DFT results

Calculations on tetragonal BaNiSn2Ge in I4mm with HSE06 yield a calculated energy gap of 0.0 eV. With HSE06, we obtain for rhombohedral Ba2AuSb in R-3m a calculated energy gap of 1.0 eV. Calculations on Ag2HgGeS2Te2 in Fmm2 (on the lattice of Ag2HgSnS2Te2) with r2SCAN yield a calculated energy gap of 0.0 eV. Calculations on tetragonal Mg2Cd3ZnTe6 in P-4m2 with PBEsol yield a formation energy of -0.5 eV atom⁻¹. Calculations on wurtzite CdO in P63mc (-1% uniaxial strain along [1-100]) with PBE0 yield a calculated energy gap of 1.7 eV. Measurements on unstrained CdO (Fm-3m) find a band gap of 0.8 eV. With OFR2, we obtain for Zr2NbC2N in P-3m1 a formation energy of -1.3 eV atom⁻¹. With AM05, we obtain for tetragonal Ba2HfS4 in I4/mmm a calculated energy gap of 0.8 eV. Calculations on tetragonal ScPd5Sb in P4/mmm with HSE12s+SOC yield a calculated energy gap of 0.0 eV. With HISS, we obtain for triclinic HgGaAlS3Se in P1 (-3% (010) biaxial strain, out-of-plane dimension fixed) a calculated energy gap of 3.1 eV. With r2SCAN, we obtain for cubic Fe3Si in Fm-3m a lattice parameter along the a axis of 5.625 Å, a mass density of 7.299 g/cc, a mean distance to the closest neighbouring atom of 2.436 Å, a minimum distance from Si to its nearest neighbors of 2.436 Å and a largest Si–ligand distance in the first coordination shell of 2.436 Å. As measured, it has a = 5.64 Å and a density of 7.181 g/cm³ (X-ray). Calculations on triclinic SeTe2 in P1 (-1% (001) biaxial strain) with rVV10 yield a volume of 32 Å3/atom. With r2SCAN, we obtain for tetragonal Ga7As6N in I-4m2 a formation energy of -0.3 eV atom⁻¹. Calculations on ScIr2Ga in Fm-3m (+1% biaxial strain in the (110) plane) with HSE06 yield a calculated energy gap of 0.0 eV. Calculations on hexagonal BaTiAs2 in P6_3/mmc with HISS yield a volume of 24 Å3/atom. Calculations on tetragonal PdNiCuSn in I-4m2 with rev-vdW-DF2 yield a volume of 14 Å3/atom. With BEEF-vdW, we obtain for YbRu2P2 in I4/mmm a volume of 16 Å3/atom.